Formula	Symmetry	Case	Functional	Remark	Result	measured
Sc3In2N5	Immm	-	DFT-LDA	-	calculated energy gap 0.89 eV	-
ZnNi2O4 spinel	-	-	PET-OMat-S (machine-learned potential)	-	volume per atom 10.3 Å³ per atom	-
Rb2SnO2	P212121	(100) surface, 8.8 Å film	r²SCAN+D3(BJ)	-	E_vac − E_CBM 0.52 eV	-
GeSi2N4	P21/m	(010) surface, 5.9 Å film	DFT (PBE)	-	E_vac − E_CBM 4.36 eV	-
NaHg2	P6/mmm	(10-10) surface, 4.5 Å film	PW91	-	calculated energy gap 0.00 eV	bulk NaHg2 (hexagonal, P6/mmm): band gap = 0 eV (a metal, no gap)
triclinic In2Ga3Sb5	No. 1	neutral vacancy on the Sb sublattice (site 2 of 5), 30-atom supercell, elemental reference states	PET-OMat-S (machine-learned potential)	-	defect formation enthalpy ΔH_f 1.75 eV	-
monoclinic Ga4PAsSb2	No. 8	(0 1 0) surface plane, film 8.3 angstroms in thickness	DFT (PBEsol)	-	E_vac − E_CBM 4.06 eV	-
rhombohedral GeBi2Te4	No. 160	-	rVV10	-	unit-cell edge length a 4.421 Å; c-axis length 42.39 Å; ρ 6.950 g/cm^3; average nearest-neighbor distance 3.075 Å; average spacing between neighboring layers 14.13 Å	GeBi2Te4 (hexagonal, R-3m): density = 7.54 g/cm³ (experimental density)
ilmenite ZnSnO3	-	(0001) surface plane, film 14.3 angstroms in thickness	DFT (PBE)	-	γ_surf 0.32 J/m2	-
cubic SrF2	-	(1 1 1) surface plane, film 10.1 angstroms in thickness	DFT (PBE)	-	IP 7.67 eV	SrF2 (Fm-3m): ionisation energy = 10.96 eV (printed as work function, Fermi energy plus half the gap)
B20 RuSi	-	(0 0 1) surface plane, film 9.5 angstroms in thickness	DFT (PBEsol)	doubtful: it includes the strain energy of another functional's geometry	γ_surf 2.43 J/m2	-
cubic MgLiSn	No. 216	(1 1 0) surface plane, film 6.7 angstroms in thickness	DFT-LDA	doubtful: it includes the strain energy of another functional's geometry	γ_surf 0.72 J/m2	-
orthorhombic Pt2InAs	No. 31	(1 0 0) surface plane, film 3.7 angstroms in thickness	PET-OMAD-S (machine-learned potential)	-	γ_surf 0.87 J/m2	-
VTaC2	R-3m	Nb substituting for Ta, 1 in 7	DFT-LDA	-	electronic density of states near the Fermi level (within about 0.4 eV) 0.413 states/eV per atom	-
cubic Co	No. 225	-	DFT (PBEsol)	-	net magnetic moment μ 1.63 μB/atom	saturation moment per atom = 1.7 μB (fcc, bulk phase value)
monoclinic InGaAlP3	No. 8	-	PET-OMAD-S (machine-learned potential)	-	mixing energy relative to Ga2AlP3 and In2AlP3 in the Imm2 structure 5.249 meV/atom	-
monoclinic Mg2Cd2CaZnO6	No. 8	-	rSCAN	-	calculated energy gap 1.73 eV	-
trigonal SrAlSnH	No. 156	Si dopant on a Sn site, substitution level 1/9	TPSS	-	calculated width of the largest electronic gap close to E_F 0.604 eV; calculated energy gap between occupied and unoccupied states 0.604 eV	-
rhombohedral Ti2Co3Al3	No. 160	(11-20) surface plane, film 6.9 angstroms in thickness	r2SCAN meta-GGA	doubtful: it includes the strain energy of another functional's geometry	γ_surf 1.39 J/m2	-
Sc2O2S	I4/mmm	-	MACE-MPA-0 (machine-learned potential)	-	volume per atom 14.0 Å³ per atom	Sc2O2S (P63/mmc): volume = 13.43 Å³/atom (diffraction)
hexagonal RuNiAl6	No. 187	(11-20) surface plane, film 4.2 angstroms in thickness	DFT (PBE)	-	calculated energy gap 0.00 eV	-
rhombohedral InTe	No. 160	isolated sheet, 3 monolayers	PBE+D3	doubtful	IP 4.89 eV	-
tetragonal HfZrN2	No. 141	(0 0 1) surface plane, film 9.1 angstroms in thickness	DFT (PBE)	-	electronic density of states near the Fermi level (within about 0.2 eV) 0.416 states/eV per atom	-
antifluorite Li2Se	-	-	PBEsol+D3(BJ)	-	volume per atom 16.8 Å³ per atom	volume = 18.05 Å³/atom (diffraction)
monoclinic ScAlN2	No. 8	-	r2SCAN meta-GGA	-	ρ 4.198 g/cm^3; average nearest-neighbor distance 2.087 Å; unit-cell edge length a 15.72 Å; cell length b 3.035 Å; c-axis length 5.269 Å; conventional-cell β 109.4 deg	-
zinc blende ZnS	No. 216	(1 1 0) surface plane, film 3.8 angstroms in thickness	DFT (PBEsol)	-	average nearest-neighbor distance 2.238 Å; vertical distance between the film's topmost and bottommost nuclei 2.211 Å; closest atom–atom distance 2.238 Å	-
tetragonal Mg2ZnO3	No. 139	N dopant on an O site (next to 2 Mg and 4 Zn), 6.67% N-doped, under +0.75% (001) epitaxial strain	DFT (PBEsol)	-	largest single-site spin moment (m_max) 0.271 μB	-
trigonal Si2CGe	No. 156	-	DFT (PBEsol)	-	unit-cell edge length a 3.422 Å; c-axis length 5.962 Å	-
cubic PbGe	No. 216	(1 1 0) surface plane, film 6.8 angstroms in thickness	PET-OMat-S (machine-learned potential)	-	γ_surf 0.44 J/m2	-
orthorhombic ZrGeO4	No. 22	ε_biaxial = +1.5%, strain plane (110) in the ordered-cell basis	HSE06@PBE	-	calculated width of the largest electronic gap close to E_F 4.840 eV; calculated energy gap between occupied and unoccupied states 4.840 eV	-
monoclinic Ge2Sb4SeTe7	No. 8	-	rev-vdW-DF2	doubtful: it includes the strain energy of another functional's geometry	formation energy from the elements -0.14 eV/atom	-
2H-SnS2	No. 164	neutral S self-interstitial, Sn-rich chemical potentials, 27 atoms per supercell, biaxial ε_∥ = +1% in (0001)	rev-vdW-DF2	doubtful: it includes the strain energy of another functional's geometry	defect formation enthalpy ΔH_f 2.33 eV	-